Computed values

[DFT (PBEsol)] CsSr2O6I (space group R-3): mean electron effective mass = 0.55 electron masses
[DFT (PBEsol)] Ca2CuO2Br (space group R-3m): shear modulus (Hill average) = 24.91 GPa, Young's modulus (Hill average) = 66.03 GPa, elastic constant C11 = 102.6 GPa, elastic constant C12 = 49.58 GPa, elastic constant C13 = 38.02 GPa
[MACE-MPA-0 (machine-learned potential)] CaCuC2 (space group Amm2): formation energy = -0.02 eV per atom
[hybrid DFT (HSE06)] Ba4N2HCl (space group R-3m): bulk modulus = 39 GPa
[MS-B86bl] NbRuAs (space group F-43m): volume = 17.3 Å³ per atom
[DFT-LDA] V5Mo2 (space group I4/mmm), same cell size and shape as Ta5Mo2: density of states within about 0.2 eV of the Fermi level = 1.702 states/eV per atom
[PET-MAD-S 1.6 (machine-learned potential)] CdAlSiN3 (space group P21): volume = 11.3 Å³ per atom
[hybrid DFT (HSE06)] KRb2BP2 (space group I4/mmm): calculated smallest direct gap = 1.836 eV
[hybrid DFT (HSE06)] InGa3As3Sb (space group Pm): bulk modulus = 61 GPa
[rev-vdW-DF2] WMnNiAl (space group F-43m): density of states within about 0.2 eV of the Fermi level = 1.164 states/eV per atom, mean Fermi velocity = 2.496 10⁵ m/s
[DFT (r2SCAN)] Ga2AlNAs2 (space group I-4m2), under 5 GPa: lowest optical phonon at the zone centre (negative if imaginary) = 77.36 cm⁻¹
[DFT (r2SCAN)] BaMnPF (space group P4/nmm): calculated band gap = 0.00 eV
[DFT-LDA] CaCu2Sn2 (space group C2/m), under uniaxial strain of -1% in the [001] direction: volume = 20.0 Å³ per atom
[DFT (r2SCAN)] SrZn2Ag3 (space group P6/mmm): volume = 20.3 Å³ per atom
[hybrid DFT (HSE06)] post-perovskite magnesium metagermanate, under uniaxial strain of +1.5% in the [010] direction: calculated band gap = 4.64 eV [observed: unstrained MgGeO3 (Pbca): optical gap 5.68 eV (polycrystal, 295 K, diffuse reflectance)]
[r2SCAN+rVV10] Ta4Ti3 (space group P6/mmm): calculated band gap = 0.00 eV